compound  space group  case  theory  remark  result  expt.
Nb3 Ni2 Ta1  No. 38  -2.4% (100) biaxial strain  HISS  -  computed VBM–CBM gap 0.00 eV  -
Mg1 Sn3 Sr1  No. 119  -  SevenNet-0 (machine-learned potential)  -  C44 3.52 GPa; Poisson's ratio from the Hill-averaged bulk and shear moduli 0.431; polycrystalline longitudinal sound velocity 2.615 km/s; transverse sound velocity vt of the polycrystalline aggregate 0.909 km/s; Debye temperature derived from elastic moduli 98.38 K  -
As2 Ca1 Ir2  No. 139  -  DFT (PBEsol)  without LO-TO splitting  ω_max(Γ) 270 cm⁻¹  -
Ge5SnN8  R-3m  -  HSE06 hybrid DFT  -  computed VBM–CBM gap 2.69 eV  -
S4 Sn1 W1  No. 187  -  rVV10  -  lowest ω_opt(Γ) (< 0 if imaginary) -40.45 cm⁻¹  -
Cu1 Ga1 Se1 Te1  No. 24  +1.6% (100) biaxial strain  r2SCAN meta-GGA  -  volume per atom 24.9 Å^3/atom  -
Ga4S4TeSe  Imm2  -  DFT (PBEsol)  -  volume per atom 24.8 Å^3/atom  -
C1 Si3  No. 187  -  r2SCAN meta-GGA  -  DOS near EF (about ±0.2 eV) 0.133 states/eV per atom  -
Pt2Cd  P-3m1  -  r2SCAN meta-GGA  -  in-plane ρλ product 6.939 10⁻¹⁶ Ω m²; ρ0λ along c 22.42 10⁻¹⁶ Ω m²  -
Cs2 Sn1 Sr1 Te4  No. 121  lattice parameters set to Rb2SrSnTe4 values  r2SCAN meta-GGA  without LO-TO splitting  ω_max(Γ) 181 cm⁻¹  -
corundum-type titanium(III) oxide  -  -  HSE06 hybrid DFT  doubtful  computed VBM–CBM gap 1.14 eV  band gap = 0.2 eV (corundum, optical conductivity)
Au5 Cu1  No. 123  -  r2SCAN meta-GGA  -  phonon-limited in-plane resistivity ρab at 300 K 3.179 μΩ·cm; c-axis ρe-ph at 300 K 3.480 μΩ·cm; electron-phonon interaction constant lambda 0.222; average distance an electron travels between collisions at 300 K 27.64 nm  -
gallium phosphide  No. 136  -  r2SCAN meta-GGA  -  VRH shear modulus G 42.38 GPa; Hill-averaged Young's modulus 108.3 GPa; C11 124.3 GPa; C12 61.89 GPa; C13 46.71 GPa  GaP (F-43m): shear modulus = 55.3 GPa (isotropic average of measured elastic constants), Young's modulus = 142 GPa
Al1 Pd1 Ti1  No. 194  -  vdW-DF3-opt1  -  volume per atom 15.1 Å^3/atom  -
Na2CdZn3AlGaS8  P1  -  DFT (PBEsol)  -  lowest ω_opt(Γ) (< 0 if imaginary) 53.44 cm⁻¹; average high-frequency dielectric constant 5.201; polarization-averaged long-wavelength refractive index 2.280  -
C5 Si2 Ti1 W2  No. 160  +2% uniaxial deformation along [0001]  optB86b-vdW  -  DOS near EF (about ±0.2 eV) 0.361 states/eV per atom  -
BN  P-6m2  -4.5% uniaxial strain along [1-100], other dimensions held  r²SCAN+rVV10  -  energy relative to the unstrained structure 55.40 meV/atom; σ_uniaxial (tensile > 0) -46.27 GPa  -
Li2 Mg1 Zn1  No. 225  -  HSE06 hybrid DFT  -  E_f -0.09 eV per atom  -
AcLu3O6  Cm  -  HSE06 hybrid DFT  -  harmonic average of the effective mass of holes over crystal directions 1.150 m_e; VRH shear modulus G 45.93 GPa; Hill-averaged Young's modulus 124.3 GPa; maximum phonon frequency at Γ (simulation cell) 613.9 cm⁻¹; Ac2O3–Lu2O3 mixing energy (P-3m1 endmembers as reference) 38.80 meV/atom; Poisson's ratio from the Hill-averaged bulk and shear moduli 0.353  -
In1 N2 Sc1  No. 10  -  HSE06 hybrid DFT  -  computed VBM–CBM gap 2.69 eV  -
In1 O6 Sr2 Ta1  No. 225  -  HSE06 hybrid DFT  -  lowest ω_opt(Γ) (< 0 if imaginary) -167.9 cm⁻¹  -
In1 K2 Lu1 O4  No. 10  -  r2SCAN meta-GGA  -  lowest ω_opt(Γ) (< 0 if imaginary) 104.6 cm⁻¹; average high-frequency dielectric constant 3.530; polarization-averaged long-wavelength refractive index 1.879  -
rock-salt InSe  Fm-3m  +2% uniaxial strain along [001]  DFT (PBEsol)  without LO-TO splitting  ω_max(Γ) 110 cm⁻¹  unstrained InSe (gamma (layered), R3m): highest zone-centre phonon = 227 cm⁻¹ (Raman)
F3 In1 Zn1  No. 221  -  DFT (PBEsol)  without LO-TO splitting  ω_max(Γ) 369 cm⁻¹  -